First-principles data

compound  space group  case  method  remark  result  experiment
HgB4O7  Pmn21  neutral O vacancy (site 1 of 4), 48-atom cell  DD-RSH-CAM  doubtful: the moment doesn't fit the electron count, so bands are partly filled on this k-mesh  calculated maximum gap around the Fermi energy 3.394 eV; calculated highest occupied to lowest unoccupied eigenvalue gap 0.000 eV; total spin magnetic moment of the cell 1 Bohr magnetons; highest spin moment of any atom 0.439 Bohr magnetons  -
rhombohedral Cd2O6SiSn  R3, #146  V_O (q = 0) (next to 1 Si), 40-atom cell  PBE0  -  calculated maximum gap around the Fermi energy 2.913 eV; calculated highest occupied to lowest unoccupied eigenvalue gap 2.913 eV  -
tetragonal AuBi5Ca8  I-4, #82  Bi_Ca (q = 0) (site 2 of 2), 28-atom cell  DD-r2SCANH  doubtful  calculated maximum gap around the Fermi energy 0.590 eV; calculated highest occupied to lowest unoccupied eigenvalue gap 0.590 eV  -
monoclinic Al2GeO7Si  Cc, #9  -  HSE06  -  calculated maximum gap around the Fermi energy 6.297 eV; calculated highest occupied to lowest unoccupied eigenvalue gap 6.297 eV  -
cryolite-type sodium hexafluoroferrate  -  H_i (q = 0), 40-atom cell  r2SCAN+rVV10  -  calculated maximum gap around the Fermi energy 2.193 eV; calculated highest occupied to lowest unoccupied eigenvalue gap 0.000 eV  -
monoclinic Al3AsB2P4  Cm, #8  Ge_Al (next to 1 As and 3 P), 1 in 21  r2SCAN  -  calculated maximum gap around the Fermi energy 0.903 eV; calculated highest occupied to lowest unoccupied eigenvalue gap 0.000 eV  -
orthorhombic O4S3Y4  Amm2, #38  N_O (site 2 of 3), 1 in 12  r2SCAN  doubtful: the moment doesn't fit the electron count, so bands are partly filled on this k-mesh  calculated maximum gap around the Fermi energy 2.441 eV; calculated highest occupied to lowest unoccupied eigenvalue gap 0.000 eV  -
LiYB4H16  P-42m  -  r2SCAN+rVV10  -  calculated maximum gap around the Fermi energy 6.012 eV; calculated highest occupied to lowest unoccupied eigenvalue gap 6.012 eV  -
MgVO2  C2/m  -  HSE06  -  calculated maximum gap around the Fermi energy 2.911 eV; calculated highest occupied to lowest unoccupied eigenvalue gap 2.911 eV; highest spin moment of any atom 2.562 Bohr magnetons  -
tetragonal MgN8Sc6Sn  P-42m, #111  Si_N (next to 1 Mg and 3 Sc), 1 in 16  DD-PBE0  doubtful  calculated maximum gap around the Fermi energy 1.075 eV  -
monoclinic O7Ta2Th  C2/m, #12  -  DD-RSH-CAM  -  calculated maximum gap around the Fermi energy 5.366 eV; calculated highest occupied to lowest unoccupied eigenvalue gap 5.366 eV  -
FeSi-type GeRu  -  -  HSE06  -  calculated maximum gap around the Fermi energy 0.633 eV; calculated highest occupied to lowest unoccupied eigenvalue gap 0.633 eV  band gap 0.15 eV (B20 cubic, ceramic, electrical resistivity)
monoclinic AgCsS3  C2/c, #15  -  PBEsol  -  calculated maximum gap around the Fermi energy 1.072 eV; calculated highest occupied to lowest unoccupied eigenvalue gap 1.072 eV  -
triclinic Hf2Se10Zr3  P-1, #2  S_Se (site 3 of 5), 1 in 20  vdW-DF-cx  -  calculated maximum gap around the Fermi energy 0.374 eV; calculated highest occupied to lowest unoccupied eigenvalue gap 0.374 eV  -
tetragonal AsBaFMg  P4/nmm, #129  Ge_As, 1 in 8  HSE06  -  calculated maximum gap around the Fermi energy 1.271 eV; calculated highest occupied to lowest unoccupied eigenvalue gap 0.000 eV  -
β-bismuth niobate  -  Pt_Nb (site 1 of 2), 1 in 4  BEEF-vdW  -  calculated maximum gap around the Fermi energy 1.535 eV; calculated highest occupied to lowest unoccupied eigenvalue gap 0.000 eV  BiNbO4 (P-1): optical gap 3.36 eV (at an unstated temperature, by diffuse reflectance, on a polycrystal)